PET-OMAD-S+D3(BJ) (machine-learned potential) gives KNa2RbS2 [P4mm] a C44 of 12.93 GPa, a Poisson's ratio νH in the Hill approximation of 0.277, a polycrystalline P-wave velocity of 4.271 km/s, a polycrystalline transverse sound velocity of 2.372 km/s and a Debye temperature ΘD from the average sound velocity of 270.0 K.

optB88-vdW predicts that MoRu [P-6m2] has a near-Fermi-level density of states (DOS, window half-width ≈ 0.2 eV) of 0.918 states/eV per atom, a Fermi velocity averaged over the Fermi surface of 5.103 10⁵ m/s, an orientationally averaged unscreened plasma frequency of 7.325 eV, a free-carrier plasma energy in the ab plane of 7.643 eV, a c-axis Drude plasma frequency of 6.642 eV and a ρ0λ averaged over transport directions of 5.851 10⁻¹⁶ Ω m².

DFT (PBEsol) gives Br6CaRbSb [P312] a calculated minimum direct energy gap of 3.047 eV.

DFT-LDA gives B6NbW2 [R-3m] a calculated bandgap of 0.00 eV.

PBEsol on HSE06 bands+SOC predicts that chalcopyrite zinc germanium nitride has a directionally averaged electron mobility at 300 K of 1121 cm²/(V s), a mobility of electrons within the basal plane at T = 300 K of 1086 cm²/(V s), a c-axis electron mobility μn (300 K) of 1190 cm²/(V s), an average electron mobility in the strained plane at 300 K of 1086 cm²/(V s), a cross-plane electron mobility (normal to the strained plane, 300 K) of 1190 cm²/(V s) and a hole mobility μh at 300 K (averaged over directions) of 96.16 cm²/(V s). As measured, ZnGeN2 (alloy, P63mc) has an electron mobility of 17 cm²/(V s) (film, 295 K, Hall mobility, Hall effect). As measured, ZnGeN2 (phase not stated) has an electron mobility of 17 cm²/(V s) (298 K, Hall mobility, highest among MOCVD films on sapphire, unintentional n-type 2e18-2e19 cm-3).

hybrid DFT (HSE06) gives RuIr7 [Fm-3m] a formation energy from the elements of -0.01 eV atom⁻¹.

DFT (r2SCAN) predicts that BrI2PZn3 [Pm] (remark: without LO-TO splitting) has a highest-frequency Γ mode without LO–TO splitting of 389 cm^-1.

GFN1-xTB (tight binding) gives silicon [Ia-3] a cell volume per atom of 20.2 A^3/atom. Experiment gives Si (Ia-3) a volume of 18.26 Å³/atom (diffraction).

DFT (r2SCAN) gives Au2In2S3Se [C2] an electron effective mass m* of 0.51 m0.

DFT (r2SCAN) predicts that δ′-dititanium nitride (-3% equibiaxial strain in (100)) has a cell volume per atom of 12.1 A^3/atom. Experimentally, unstrained Ti2N (I41/amd) has a volume of 12.58 Å³/atom (diffraction).

SevenNet-0 (machine-learned potential) predicts that CuPdScY [F-43m] has a frequency of the lowest Γ-point optical mode (negative values denote imaginary frequencies) of 63.36 cm^-1.

r2SCAN+D3(BJ) gives In6Ir [P4/mmm] (-1% equibiaxial strain in (001)) a cell volume per atom of 23.4 A^3/atom.

DFT (r2SCAN) predicts that infinite-layer CaCuO2 (+0.8% equibiaxial strain in (110)) has a near-Fermi-level density of states (DOS, window half-width ≈ 0.2 eV) of 0.173 states/eV per atom, a Fermi velocity averaged over the Fermi surface of 6.813 10⁵ m/s, an orientationally averaged unscreened plasma frequency of 4.327 eV, a ρ0λ averaged over transport directions of 18.70 10⁻¹⁶ Ω m², an E(ε) − E(0) of 1.332 meV per atom and an average in-plane stress (σxx + σyy)/2 (tensile > 0) of 2.259 GPa.

r2SCAN+rVV10 predicts that I4InNa2Tl [P2/m] has a calculated bandgap of 2.60 eV.

hybrid DFT (HSE06) predicts that AsCd4P2Rb [R-3m] (ε_biax = +1.5% in the (0001) plane, all other strains zero) has a calculated bandgap of 0.46 eV.

HSEsol predicts that Ag2GaY2 [Cmmm] has a cell volume per atom of 21.8 A^3/atom.

MACE-MPA-0 (machine-learned potential) predicts that La3MnSb [P4mm] has a cell volume per atom of 28.6 A^3/atom.

r2SCAN+rVV10 gives HfMoSe4 [C2/m] a cell volume per atom of 23.5 A^3/atom.

DFT (r2SCAN) gives D022 niobium trialuminide [I4/mmm] (-2.4% equibiaxial strain in (110)) (remark: without LO-TO splitting) a highest-frequency Γ mode without LO–TO splitting of 410 cm^-1.

PET-OMAD-S (machine-learned potential) gives CaGe2Ru2Sr [P4mm] a cell volume per atom of 21.3 A^3/atom.

DFT (r2SCAN) gives NiSbTa [P6_3/mmc] a calculated density of 12.38 g/cm3, an avg. NN distance rNN of 2.654 Å, a lattice parameter a of 4.467 Å, a length of lattice vector c of 5.609 Å and an average of the 14 shortest interatomic distances from the Ta site of 2.917 Å.

DFT (r2SCAN) gives HfAg2 [P6/mmm] a near-Fermi-level density of states (DOS, window half-width ≈ 0.2 eV) of 0.584 states/eV per atom, a Fermi velocity averaged over the Fermi surface of 5.585 10⁵ m/s, an orientationally averaged unscreened plasma frequency of 5.369 eV, a free-carrier plasma energy in the ab plane of 4.833 eV, a c-axis Drude plasma frequency of 6.305 eV and a ρ0λ averaged over transport directions of 10.83 10⁻¹⁶ Ω m².

DFT (r2SCAN) gives As2Mg [I4_122] (at p = 4 GPa) a calculated minimum direct energy gap of 1.237 eV.

PBEsol+D3(BJ) gives LiInP [P-3m1] a mh* (harmonic average over directions) of 0.192 m0.

DFT (r2SCAN) gives HZO [P2/c] (remark: without LO-TO splitting) a highest-frequency Γ mode without LO–TO splitting of 798 cm^-1.

vdW-DF-C09 gives GeNiZr2 [P2_1/m] a near-Fermi-level density of states (DOS, window half-width ≈ 0.2 eV) of 0.953 states/eV per atom.

DFT (PBEsol) predicts that BCGa2Ti6 [Fm-3m] has a K0 of 152 GPa.

DFT (PBEsol) gives Co9Ta2Ti [P-3m1] a polycrystalline P-wave velocity of 6.296 km/s, a polycrystalline transverse sound velocity of 3.531 km/s and a Debye temperature ΘD from the average sound velocity of 520.3 K.

GW (G0W0 from r2SCAN) gives MgZn2S3 [I-4m2] (+2.25% shear strain between [001] and [110]) a calculated minimum direct energy gap of 3.929 eV.

rigid-ion Morse (force field) gives Mg3O8Si2Zn [Cm] ([001] axis strained uniaxially by +1%) (remark: without LO-TO splitting) a highest-frequency Γ mode without LO–TO splitting of 876 cm^-1.

revTPSS gives Cd2PbSSeTe [I4mm] a cell volume per atom of 25.6 A^3/atom.

PET-MAD-S 1.6 (machine-learned potential) gives MgAg2SiSe4 [I-42m] (-3% uniaxial strain along [001]) (remark: without LO-TO splitting) a highest-frequency Γ mode without LO–TO splitting of 402 cm^-1.